Within DFT-r2SCAN, Hf2ZrSi2 (Pmc21) is found to have a bulk elastic modulus of 146 GPa.
HgZn2Te2S (Cmc2_1) was studied in r²SCAN+rVV10, where its bulk elastic modulus equals 55 GPa.
V4W5Mo2 (C2/m) was studied in DFT-r2SCAN, where its bulk elastic modulus equals 265 GPa.
Y3GaN2 (P63/mmc) was studied in r²SCAN+rVV10, where its bulk elastic modulus equals 115 GPa.
DyCr4Al8 (I4/mmm) was studied in DFT-r2SCAN, where its bulk elastic modulus equals 98 GPa.
Within DFT-PBEsol, Sc3Se2S2 (C2/m) is found to have a bulk elastic modulus of 68 GPa.
CsBaAsS4 (Pnma) was studied in DFT-r2SCAN, where its bulk elastic modulus equals 20 GPa.
In the lab, MgScAlO4 (rhombohedral YbFe2O4-type layered, R-3m) shows a bulk modulus of 143 GPa (300 K, high-pressure synchrotron powder XRD). Within r²SCAN+rVV10, MgScAlO4 (P2/m) is found to have a bulk elastic modulus of 182 GPa.
Within DFT-r2SCAN, Li4TiO4 (Cmcm) is found to have a bulk elastic modulus of 87 GPa.
InGaO2 (R-3m) was studied in DFT-r2SCAN, where its bulk elastic modulus equals 156 GPa.
Ca16Cr15O42(SO6) (P-1) was studied in r²SCAN+U, where its bulk elastic modulus equals 188 GPa.
Within r²SCAN+rVV10, Cd4Te6O13Cl6 (P-1) is found to have a bulk elastic modulus of 39 GPa.
Within DFT-r2SCAN, Sc3Se4 (I4/mmm) is found to have a bulk elastic modulus of 74 GPa.
Ti3Se4 (P6_3/m) was studied in DFT-r2SCAN, where its bulk elastic modulus equals 56 GPa.
marcasite-type MnSb2 was studied in DFT-r2SCAN, where its bulk elastic modulus equals 54 GPa.
Zr26AuP27 (Fm-3m) was studied in DFT-r2SCAN, where its bulk elastic modulus equals 139 GPa.
TiNi3Al2 (P-3m1) was studied in DFT-r2SCAN, where its bulk elastic modulus equals 179 GPa.
BaAgBi (P63/mmc) was studied in DFT-r2SCAN, where its bulk elastic modulus equals 38 GPa.
Within DFT-r2SCAN, SrY2O (R-3m) is found to have a bulk elastic modulus of 47 GPa.
Within DFT-r2SCAN, CaCuAs2O7 (P2_1/c) is found to have a bulk elastic modulus of 82 GPa.
Within DFT-r2SCAN, Zn2GaPN4 (Pmn2_1) is found to have a bulk elastic modulus of 198 GPa.
ScTiN2 (R-3m) was studied in r²SCAN+rVV10, where its bulk elastic modulus equals 259 GPa.
Ni13Zn3 (Amm2) was studied in DFT-r2SCAN, where its bulk elastic modulus equals 195 GPa.
Within DFT-r2SCAN, RaZrO3 (Pm-3m) is found to have a bulk elastic modulus of 160 GPa.
Hf8RuTe6 (Pmmn) was studied in DFT-r2SCAN, where its bulk elastic modulus equals 65 GPa.
Hg5SeS4 (P3m1) was studied in r²SCAN+rVV10, where its bulk elastic modulus equals 59 GPa.
ZnCrP2O7 (P-1) was studied in r²SCAN+U, where its bulk elastic modulus equals 122 GPa.
Within r²SCAN+rVV10, SrIn6 (P4/nbm) is found to have a bulk elastic modulus of 43 GPa.
Sr3MgSi2O8 (C2/c) was studied in DFT-r2SCAN, where its bulk elastic modulus equals 110 GPa.
Within DFT-r2SCAN, Ti2Rh5Ga (Pbam) is found to have a bulk elastic modulus of 233 GPa.
Ba3NiNb2O9 (P-3m1) was studied in DFT-r2SCAN, where its bulk elastic modulus equals 150 GPa.
YGa2 (P6/mmm) was studied in DFT-r2SCAN, where its bulk elastic modulus equals 82 GPa.